First-principles data

Q: What does HSE give for LaNiO2 (P4/mmm) (-1% biaxial strain in the (100) plane)?
A: The calculated electronic band gap is 0.00 eV.

Task: estimate the GGA-PBEsol result for CsH₂As (C2, #5).
Answer: harmonic average of the effective mass of holes over crystal directions 0.497 m₀, G_VRH 8.38 GPa, modulus of elasticity (Hill average) 20.62 GPa, VRH Poisson's ratio 0.230 and vL (polycrystal) 2.465 km s⁻¹

Task: estimate the GGA-PBEsol result for KNa2Au3C6 (C2/m).
Answer: bulk modulus B 45 GPa

Q: What does LDA give for SrPd₂Al₃ intermetallic (P6/mmm, #191)?
A: The N(E) within ~0.2 eV of EF is 0.610 states/eV per atom.

Task: estimate the rigid-ion Morse (force field) result for SnNi₄SiO₈ (F4̄3m, #216) (at 8 GPa) (remark: without LO-TO splitting).
Answer: maximum zone-center phonon frequency (no LO-TO splitting) 973 1/cm

Task: estimate the r²SCAN result for Cr₃Sr₂As₂O₂ (I4̄m2, #119) (-3% biaxial strain in the (001) plane, other dimensions held).
Answer: wavenumber of the lowest-lying optical phonon at the Brillouin zone centre (negative if imaginary) 46.24 1/cm

Q: What does PET-OMAD-S+D3(BJ) (machine-learned potential) give for 2H-WS2 (P63/mmc) (-2% biaxial strain in the (0001) plane)?
A: The Tr(κL)/3 at room temperature is 139.1 W m-1 K-1, the lattice thermal conductivity κ⊥ (normal to c) at room temperature is 204.7 W m-1 K-1, the c-axis lattice thermal conductivity at room temperature is 7.794 W m-1 K-1 and the isotopically pure lattice thermal conductivity κ_pure at room temperature, averaged over x, y and z is 184.5 W m-1 K-1.
Measurements on unstrained WS2 (P63/mmc) find a thermal conductivity of 53 W/(m K) (bilayer), a thermal conductivity of 124 W/(m K) (in the basal plane, 295 K) and a thermal conductivity of 2.9 W/(m K) (along c, 295 K, frequency-domain thermoreflectance).

Q: What does r²SCAN give for the magnesium palladium copper silicide MgPdCuSi (F4̄3m, #216)?
A: The average volume per atom is 13.8 A^3/atom.